DFT results

DFT-PBE gives a neutral H interstitial in orthorhombic Ba2 O6 Sc1 Ta1 in Pmm2, No. 25 (supercell size: 30 atoms, reference: pure elements) a defect formation enthalpy ΔH_f of 0.9 eV.

Measurements on InAs (F-43m) find a volume of 27.79 Å³/atom (diffraction). DFT-r2SCAN predicts that InAs in Pa-3 has an atomic volume of 26 A^3/atom.